According to r2SCAN, zinc hafnium tin oxide (Zn2HfSnO6) [#146] (applied [0001]–[11-20] shear of +4.5%) has an orientationally averaged effective hole mass (harmonic average) of 2.070 m_e. At the LAK level, hafnium ruthenium iridium oxide (HfRu2IrO8) [#10] (remark: doubtful: it includes the strain energy of another functional's geometry) shows a formation energy of -1.86 eV per atom. According to PET-OMat-S (machine-learned potential), O3-NaVS2 (remark: not the ground state) has a cell volume per atom of 18.3 Å³/atom. When NaVS2 (R3m) is measured, the volume is 16.98 Å³/atom (diffraction). According to HSE06@PBE, indium gallium selenide (In3GaSe4) [#156] (applied [1-100]–[0001] shear of +1.8%) has a calculated band-gap energy of 0.95 eV. According to PBEsol, HfZr3TiN5 [Cm] (-1.2% uniaxial strain along [001]) has a lattice parameter a of 10.50 Å, a unit-cell edge length b of 3.184 Å, a unit cell dimension c of 7.671 Å, a mass per unit volume of 8.449 g/cm^3, an average nearest-neighbor distance of 2.203 Å and a shortest N nearest-neighbour distance of 2.165 Å. According to vdW-DF-C09, the Ni-Ag compound Ni3Ag4 [#139] (remark: doubtful: it includes the strain energy of another functional's geometry) has a formation energy of 0.19 eV per atom. At the B3LYP level, cubic SrTiO3 [Pm-3m] (-1% uniaxial strain along [001]) shows a calculated minimum direct band gap of 3.909 eV. Measurements on unstrained SrTiO3 (cubic perovskite, Pm-3m) find a smallest direct gap of 3.77 eV (single crystal, 300 K, spectroscopic ellipsometry). At the PBE level, wolframite-type ScTaO4 [P2/c] (-1.5% uniaxial strain along [001]) (remark: doubtful) shows an orientationally averaged effective hole mass (harmonic average) of 3.164 m_e.